Computed values

crystal, symmetry, system, theory, remark, result, lab value
tetragonal TaWMo, #107, -, r2SCAN, -, density of states within about 0.4 eV of the Fermi level 0.415 states/eV per atom, -
rock-salt cesium iodide(110) surface, -, 10.8 Å thin film, HSE06@PBE, -, ionization energy 5.85 eV, CsI (Pm-3m): ionisation energy = 6.45 eV (photoelectric threshold)
rhombohedral BaSrPI, #160, "Sr_Ba^{0}, 28-atom simulation cell, with respect to the elemental phases", PBE, doubtful: it includes the strain energy of another functional's geometry, defect formation energy -0.02 eV, -
rhombohedral ordered SnS0.5Se0.5(11-20) surface, #166, 4.1 Å thin film, HSE06, -, ionization energy 5.24 eV, -
L10 FeNi, P4/mmm, "(110) surface, 5.2 Å film", AM05, -, net moment 1.71 μB/atom, -
monoclinic Sc3B5As4P4, #6, -, PET-OMat-S (machine-learned potential), doubtful: the cell and its end members may not have kept one structure, energy of mixing from Sc3B5As8 and Sc3B5P8 in the Pm structure -21.15 meV/atom, -
α-tin monosulfide, #62, "P_S, biaxial ε∥ = +2.4% on (100), doping level 1/16", LDA, doubtful: it includes the strain energy of another functional's geometry, substitution energy 1.72 eV, -
orthorhombic In (indium), #64, "(001) slab, 12.6 Å thin film", PBEsol, -, calculated band gap 0.00 eV, "bulk In (I4/mmm): band gap = 0 eV (a metal, no gap)"
Sb4Se3Te3, Pm, "Br substituting for Te (site 1 of 3), 1 in 12", LDA, -, calculated gap between filled and empty levels 0.000 eV, -
MnFe2, Cmmm, "(010) surface, 4.0 Å film", PBE, doubtful, density of states within about 0.2 eV of the Fermi level 1.006 states/eV per atom; spin polarisation near the Fermi level -30.78 %; largest spin moment on one atom 2.680 μB, -
InSbSTe2, R3m, "Bi substituting for Te (6-fold site), 1 in 14", r2SCAN+D4, doubtful: it relaxed to a cell whose proportions differ from the given one's by over 8%, calculated widest gap near the Fermi level 0.560 eV; calculated gap between filled and empty levels 0.000 eV, -
rhombohedral BaB6 (barium hexaboride), #166, "V_B^{0}, biaxial ε∥ = +3% on (111), 28 atoms/cell", B3LYP, doubtful, net spin moment of the cell 0.500 μB; largest spin moment on one atom 0.183 μB, -